Simulation summary

- cadmoselite (cadmium(II) selenide): DFT (PBEsol) volume 28.4 Å³/atom; vs measured: volume 28.05 Å³/atom (diffraction)
- In2AlSb3 in P3m1: WC volume 32.5 Å³/atom
- PbSi7C8 in P3m1, +1.5% uniaxial strain along [0001]: PET-MAD-S 1.6 (machine-learned potential) volume 11.4 Å³/atom
- Co3O2F4 in Pmn21: PET-OMat-S (machine-learned potential) (remark: not the ground state) volume 11.1 Å³/atom
- rocksalt niobium mononitride: vdW-DF-cx volume 10.6 Å³/atom; vs measured: volume 10.47 Å³/atom (diffraction)
- tantalum digermanide in I4/mmm, +3% uniaxial strain parallel to [100]: PET-OMat-S (machine-learned potential) volume 16.7 Å³/atom; vs measured: unstrained TaGe2 (P6222): volume 15.79 Å³/atom (diffraction)
- Bi2Te in P4/nmm, pressure: 1.5 GPa: PBE+D3(BJ) volume 29.1 Å³/atom
- WMo4 in Fmmm, +1% equibiaxial strain in (001): MACE-MPA-0 (machine-learned potential) volume 15.9 Å³/atom
- titanium monoantimonide in P63/mmc, initially wurtzite: DFT (PBEsol) volume 26.0 Å³/atom; vs measured: volume 22.91 Å³/atom (diffraction)
- tetrataenite (NiFe), +3% equibiaxial strain in (100): EAM (force field) volume 11.8 Å³/atom; vs measured: unstrained NiFe (P4/mmm): volume 11.49 Å³/atom (diffraction)
- Na2ReCl6 in Fm-3m: PET-OMat-S (machine-learned potential) volume 26.0 Å³/atom
- ScIn3O6 in R3: DFT-LDA volume 12.2 Å³/atom
- GaAlBi2 in P3m1: DFT (PBEsol) volume 31.8 Å³/atom
- SrMoO3 in Pm-3m, at 20 GPa: DFT (PBE) volume 11.7 Å³/atom
- Au2AgIn in P-6m2: PBE+D3(BJ) volume 21.5 Å³/atom
- HgZn2SeTe2 in P3m1, -3.6% equibiaxial strain in (0001): PBEsol+D3(BJ) volume 26.6 Å³/atom